## NbSe$_{2}$Br$_{2}$ [C2/m]
PBE+D3(BJ) results
a-axis length: 6.603 angstrom
lattice constant b: 11.68 angstrom
lattice constant c: 7.010 angstrom
ρ$_{calc}$: 5.427 g/cm^3
average nearest-neighbour interatomic distance: 2.543 angstrom
conventional unit-cell parameter β: 111.6 degrees
observed: a = 6.662, b = 11.677, c = 7.083 Å (293 K, X-ray diffraction, on the paper's own axes)

## zinc-blende HgSe [F-43m], +4.5% biaxial strain in the (001) plane
DFT-PBE results
remark: without LO-TO splitting
highest Γ-point phonon frequency: 111 cm-1
observed: unstrained HgSe (F-43m): highest zone-centre phonon = 133 cm⁻¹ (90 K, Raman scattering)

## TlKAs2F12 [P-1]
DFT-PBEsol results
ρ$_{calc}$: 4.253 g/cm^3
average nearest-neighbour interatomic distance: 1.903 angstrom
a-axis length: 4.998 angstrom
lattice constant b: 5.001 angstrom
lattice constant c: 10.03 angstrom
mean distance between the thallium site and the 12 closest atoms: 3.027 angstrom

## GeSe [P6$_{3}$/mmc]
DFT (LDA) results
remark: doubtful: it includes the strain energy of another functional's geometry
total energy with respect to the NaCl-type structure: 79.99 meV per atom

## NiCoIr$_{10}$Mg$_{4}$B$_{4}$ [P4/m], -3.6% biaxial strain in the (001) plane
DFT-PBE results
D(E) averaged from about 0.4 eV below to about 0.4 eV above E$_{F}$: 0.620 states/eV per atom
near-E$_{F}$ spin polarization: -9.15 %
largest local spin magnetic moment μ$_{spin}$: 1.523 Bohr magnetons

## In$_{2}$Sc$_{2}$YN$_{5}$ [R$\bar{3}$m], +0.8% biaxial strain in the (0001) plane
DFT-PBEsol results
lattice strain perpendicular to the (0001) planes: -0.430 %

## fcc Ca
DFT (LDA) results
remark: doubtful
average Fermi velocity: 2.894 10⁵ m/s

## ZnSrF$_{4}$ [Cmc2$_{1}$]
PET-MAD-S 1.6 (machine-learned potential) results
lowest optical phonon frequency at Γ (imaginary shown as negative): 63.81 cm-1

## V$_{2}$K$_{3}$RbF$_{12}$ [P$\bar{4}$m2]
PBE+U results
largest local spin magnetic moment μ$_{spin}$: 0.980 Bohr magnetons

## Sc$_{2}$YN$_{3}$ [C2/m], +0.5% biaxial strain in the (001) plane
DFT-PBE results
mean atomic volume: 12.7 Å³/atom

## Al$_{3}$Ga$_{2}$YN$_{6}$ [P3m1]
PET-OMAD-S (machine-learned potential) results
remark: without LO-TO splitting
highest Γ-point phonon frequency: 808 cm-1

## TiHfSr$_{2}$O$_{6}$ [I4/m]
DFT-PBE results
a-axis length: 5.670 angstrom
lattice constant c: 8.121 angstrom
ρ$_{calc}$: 6.329 g/cm^3
average nearest-neighbour interatomic distance: 2.123 angstrom

## ZrAl$_{6}$SrO$_{12}$ [C2], -3% biaxial strain in the (100) plane, other dimensions held
DFT-PBE results
calculated minimum direct band gap: 3.723 eV

## Ca2PbF6 [P-3m1]
DFT-PBEsol results
m$_{e}$*: 0.73 m_0

## ZrTiSi2 [Pmn21], -3% uniaxial strain along [010]
PET-OMAD-S (machine-learned potential) results
mean atomic volume: 15.7 Å³/atom

## Au$_{2}$Rb$_{5}$CsGe$_{8}$ [Pmm2], -1.6% biaxial strain in the (001) plane
DFT-PBEsol results
mean atomic volume: 31.7 Å³/atom

## GeS, 2D sheet
WC results
calculated minimum direct band gap: 1.889 eV

## rutile SnO$_{2}$, +1.2% biaxial strain in the (110) plane
DFT-PBE results
mean atomic volume: 12.9 Å³/atom
observed: unstrained SnO2 (P42/mnm): volume = 11.92 Å³/atom (diffraction)

## CuZnO2 [P-4m2]
r²SCAN+rVV10 results
E$_{f}$: -1.06 eV atom⁻¹

## NbTiO$_{4}$ [R$\bar{3}$m]
DFT-PBEsol results
D(E) averaged from about 0.2 eV below to about 0.2 eV above E$_{F}$: 0.625 states/eV per atom
near-E$_{F}$ spin polarization: 91.97 %
largest local spin magnetic moment μ$_{spin}$: 0.485 Bohr magnetons

## Mn$_{2}$SrP$_{4}$ [Fddd]
DFT-PBE results
a-axis length: 5.310 angstrom
lattice constant b: 9.451 angstrom
lattice constant c: 19.27 angstrom

## anatase-type ZrO$_{2}$
SCAN results
calculated minimum direct band gap: 4.696 eV
observed: ZrO2 (monoclinic, P21/c): smallest direct gap = 5.3 eV (electron energy loss spectroscopy)

## GaSiGe$_{2}$ [P2]
DFT (LDA) results
remark: doubtful
D(E) averaged from about 0.4 eV below to about 0.4 eV above E$_{F}$: 0.337 states/eV per atom

## ZrHf$_{3}$O$_{8}$ [Amm2]
HSE06@PBE results
calculated minimum direct band gap: 6.456 eV

## high quartz (SiO$_{2}$), +0.75% biaxial strain in the (10-10) plane
PBE+D3(BJ) results
mean atomic volume: 13.9 Å³/atom
observed: unstrained SiO2 (P6222): volume = 13.23 Å³/atom (diffraction)

## Ti$_{3}$CN$_{2}$ [C2/m], -3% biaxial strain in the (001) plane
DFT-PBEsol results
a-axis length: 15.09 angstrom
lattice constant b: 2.906 angstrom
lattice constant c: 5.255 angstrom
ρ$_{calc}$: 5.584 g/cm^3
average nearest-neighbour interatomic distance: 2.081 angstrom
shortest C–neighbor distance in the first coordination shell: 2.076 angstrom

## Ag5CdSn2 [Pmm2]
vdW-DF-cx results
D(E) averaged from about 0.2 eV below to about 0.2 eV above E$_{F}$: 0.251 states/eV per atom

## AlB2-type YB$_{2}$, +1.6% biaxial strain in the (0001) plane
DFT-PBE results
D(E) averaged from about 0.2 eV below to about 0.2 eV above E$_{F}$: 0.313 states/eV per atom
average Fermi velocity: 6.048 10⁵ m/s
E$_{strained}$ − E$_{unstrained}$: 6.884 meV per atom
mean in-plane stress (negative in compression): 5.965 GPa

## Al$_{4}$NPAs$_{2}$ [R3m]
GFN1-xTB (tight binding) results
lowest optical phonon frequency at Γ (imaginary shown as negative): 32.01 cm-1

## Co2NiPtGe2Si2 [I4mm]
DFT-PBEsol results
mean atomic volume: 12.7 Å³/atom

## CdKSb [P4/nmm], +0.75% uniaxial strain along [110]
SevenNet-0+D3(BJ) (machine-learned potential) results
mean atomic volume: 31.3 Å³/atom

## B2 CoFe [Pm-3m], +1.6% uniaxial strain along [001]
SevenNet-l3i5 (machine-learned potential) results
mean atomic volume: 11.5 Å³/atom
observed: unstrained CoFe (Pm-3m): volume = 11.66 Å³/atom (diffraction)